Computed values

crystal, space group, case, experiment, theory, remark, result
CuO, "P42/mmc, no. 131", -, "CuO (C2/c): Poisson's ratio = 0.31 (polycrystal, measured elastic data extrapolated to full density), Debye temperature = 390 K (calorimetric, low-temperature heat capacity)", r²SCAN, -, C33 387.9 GPa; C44 9.59 GPa; Voigt-Reuss-Hill Poisson ratio ν_VRH 0.431; longitudinal sound velocity vl (polycrystalline) 5.674 km s⁻¹; isotropic aggregate VS 1.977 km s⁻¹; Debye temperature ΘD from the average sound velocity 303.4 K
CaAgAuSiS4, C2, -, -, LDA, -, strong optical absorption onset E_onset at 10 μm⁻¹ 2.595 eV; spectral reflectance at 589 nm 26.30 %; optical constant n at 589 nm 3.104; k at 589 nm 0.071; optical constant n at 193 nm 1.962; k at 193 nm 1.754
ZrSn3S7Se, "Pm, no. 6", -, -, r²SCAN+D3(BJ), -, cell length a 8.706 Å; cell parameter along the b axis 3.676 Å; lattice constant c 8.811 Å
Ta2Nb2As5P3, Cm, "neutral As-on-Ta antisite (next to 4 As, 1 Nb, 4 P and 2 Ta), 36-atom cell, from the pure elements", -, HSE, -, formation energy E_f 4.9 eV
ZrPbO4, "I41/a, no. 88", -, -, MACE-MPA-0 (machine-learned potential), -, V/N 13 A^3/atom
Ti4Nb4Zn, "I4/mmm, no. 139", "(100) face, 18.7 Å slab", -, BEEF-vdW, -, D(E) averaged from about 0.2 eV below to about 0.2 eV above EF 1.307 states/eV per atom
BeHg2PbS4, "P-42m, no. 111", -, -, HSE06+BSE, -, median photon energy of the optical transitions 4.213 eV
MgAgP, "F-43m, no. 216", "(110) face, 10.7 Å slab", -, HSE12s, -, EA 3.8 eV
Mg5STe4, "I-4m2, no. 119", "(100) face, 6.7 Å slab", -, optB86b-vdW, "doubtful: the cells may differ in a second way, such as a distortion that only some of them made, so their differences needn't come from the stated change", calculated band gap Eg 2.1 eV
Zr5Si3N, "P63/mcm, no. 193", -, -, r²SCAN+D3(BJ), -, D(E) averaged from about 0.4 eV below to about 0.4 eV above EF 0.401 states/eV per atom
Ga2AlNP2, "Cm, no. 8", "neutral Ga-on-Al antisite (next to 1 N), 36-atom cell, μi = μi(pure element)", -, HSE, doubtful: it includes the strain energy of another functional's geometry, formation energy E_f 0.5 eV
Sn2HgBi2, "P-1, no. 2", "(100) face, 13.2 Å slab", -, r²SCAN, doubtful: it includes the strain energy of another functional's geometry, specific surface energy 0.4 J m⁻²
Ca5Si2Bi, "Fmmm, no. 69", "neutral Si-site vacancy, simulation box of 32 atoms", -, r²SCAN, -, maximum host-atom displacement 0.160 Å
RuCu, "P-6m2, no. 187", "(11-20) face, 7.8 Å slab", -, GGA-PBEsol, -, specific surface energy 2.4 J m⁻²
MgCdSSe, Cm, "(010) surface, 8.3 Å film", -, LDA, -, EA 4.1 eV
Ag2InGaTe4, I-42m, "(100) surface, 15.7 Å film", "AgGa0.5In0.5Te2 (alloy, I-42d): band gap = 1.16 eV (film, 295 K, optical absorption edge)", HSE, -, calculated band gap Eg 1.1 eV
In5Se8, "I-4m2, no. 119", "neutral Se-site vacancy (3-fold site), Se-rich limit, 26-atom supercell", -, GGA-PBEsol, -, formation energy E_f -0.3 eV
Zr6SiSb2, "P-62m, no. 189", "(10-10) face, 19.5 Å slab", -, r²SCAN, -, specific surface energy 1.5 J m⁻²
L12 CrNi3, -, -, -, r²SCAN, -, cell length a 3.531 Å; density 8.605 g/cm³; average nearest-neighbor distance 2.497 Å; avg. distance from Ni to its 12 NNs 2.497 Å
AgGaTe2, "P-4m2, no. 115", -, "AgGaTe2 (chalcopyrite, I-42d): band gap = 1.32 eV (300 K)", HSE, -, calculated widest band gap in the vicinity of the Fermi level 0.517 eV; calculated energy of the lowest unoccupied state relative to the highest occupied state 0.517 eV
Sc4RhPt2Zn, "R-3m, no. 166", -, -, r²SCAN, -, formation energy per atom -1.1 eV atom⁻¹
NbV4Fe5, "P4/mmm, no. 123", -, -, r²SCAN, doubtful, C13 75.28 GPa; C33 221.1 GPa; C44 86.38 GPa; maximum site-projected spin moment 2.493 Bohr magnetons; Voigt-Reuss-Hill Poisson ratio ν_VRH 0.226; longitudinal sound velocity vl (polycrystalline) 5.631 km s⁻¹
Mg3N2, "P63/mmc, no. 194", -, Mg3N2 (Ia-3): formation enthalpy = -115.2 kcal/mol (298 K), HSE, -, formation energy per atom -0.7 eV atom⁻¹
Cu, -, "vanadium on a lattice site, 12.5% V substitution", -, GGA-PBEsol, -, D(E) averaged from about 0.4 eV below to about 0.4 eV above EF 0.659 states/eV per atom; spin polarization near the Fermi level 39.45 %; net spin magnetisation per cell 2.857 Bohr magnetons; maximum site-projected spin moment 2.068 Bohr magnetons